First-principles data

At the PBEsol+D3(BJ) level, Bi_{Se} (site 3 of 4) in InGa7Se4S4 (Pm, monoclinic) (1 in 8) (remark: doubtful: it includes the strain energy of another functional's geometry) shows a ΔE_sub of 2.19 eV. At the BEEF-vdW level, Ta8Al (C2/m, monoclinic) shows a density of states within about 0.4 eV of the Fermi energy of 0.975 states/eV per atom. At the r2SCAN meta-GGA level, Sr2ZrO4 (Pbam, orthorhombic) shows a V/N of 15.0 Å3/atom. Experimentally, CuBS2 (I-42d) has an optical gap of 3.61 eV (at an unstated temperature, by diffuse reflectance, on a powder). At the HISS level, Sb_{Cu} in chalcopyrite CuBS2 (1 in 8) (remark: doubtful) shows a calculated largest energy gap near the Fermi level of 1.142 eV. At the optB88-vdW level, the (10-11) AlB2 surface (P6/mmm, hexagonal) (6.1 Å film) shows an electron work function of 4.53 eV. At the r2SCAN meta-GGA level, the (11-20) EuCdPb surface (P63mc, hexagonal) (5.0 Å film) (remark: doubtful: it includes the strain energy of another functional's geometry) shows a surface formation energy of 0.78 J/m^2. According to DSH, Zr_{Ba}^{×} (site 2 of 2) in Ba3ZrTi2O9 (P-3m1, trigonal) (30-atom cell) has a calculated occupied-unoccupied gap of 0.000 eV. At the DFT (PBEsol) level, CaMg2Rh (Pnma, orthorhombic) shows a calculated energy band gap of 0.00 eV. At the DFT-LDA level, the (110) TaCoNiAl surface (F-43m, cubic) (8.3 Å film) shows an electron work function of 4.68 eV. According to HSE06 hybrid DFT, P substituting for O (3-fold site) in YSeO3F (P21/c) (1 in 12) has a ΔE_sub of 4.92 eV. According to HSE06 hybrid DFT, Si_{Ge}^{×} (next to 1 Si and 3 Sn) in SnGe4Si9 (R3m, rhombohedral) (42-atom cell) has a density of states within about 0.4 eV of the Fermi energy of 0.035 states/eV per atom. According to DFT-LDA, a film, in (100) orientation, of Tl2HSBr (about 12 Å thick (on the ordered crystal's own axes), with Cs for the outermost Tl) has an ionization potential (IP) of 4.40 eV.